MS2 predicts that zinc-blende hafnium carbide has a cell volume per atom of 15.8 Å3/atom. MACE-MPA-0 (machine-learned potential) gives gadolinium cuprate (Gd₂CuO₄) in I4/mmm (uniaxial strain ε = -1.5% along [110]) a cell volume per atom of 12.9 Å3/atom. When unstrained Gd2CuO4 (I4/mmm) is measured, the volume is 12.85 Å³/atom (diffraction). PET-OMAD-S+D3(BJ) (machine-learned potential) predicts that RbKHgO₂ in I4mm (uniaxial strain ε = +2.4% along [001]) has a cell volume per atom of 21.5 Å3/atom. PET-MAD-S 1.6 (machine-learned potential) predicts that pyrite-type ruthenium disulfide in Pa3̄ has a cell volume per atom of 15.0 Å3/atom. Measurements on it find a volume of 14.72 Å³/atom (diffraction). PBEsol predicts that CdZn2S2Te in P3m1 has a cell volume per atom of 23.8 Å3/atom. PBE gives ordered Si₀.₅Ge₀.₅ in P3m1 ((0001) in-plane biaxial strain of +0.8%) a cell volume per atom of 22.4 Å3/atom. PBEsol gives MnFe₃ in Pmm2 ((010) in-plane biaxial strain of +0.8%) a cell volume per atom of 10.0 Å3/atom. MACE-MPA-0 (machine-learned potential) gives Mo₄Nb₂N₃ in C2/m a cell volume per atom of 12.7 Å3/atom. PBE+D3(BJ) predicts that GaAl₂BN₄ in P6̄m2 (at 2 GPa) has a cell volume per atom of 11.4 Å3/atom. GFN1-xTB (tight binding) gives NbWMo₂S₈ in Pmm2 a cell volume per atom of 17.1 Å3/atom. PET-OMAD-S (machine-learned potential) predicts that Sc3Al2N5 in C2/m (+3% biaxial strain in the (100) plane) has a cell volume per atom of 10.6 Å3/atom. LDA predicts that tungstenite (tungsten disulfide) in P6₃/mmc has a cell volume per atom of 16.9 Å3/atom. When WS2 (P63/mmc) is measured, the volume is 17.68 Å³/atom (diffraction).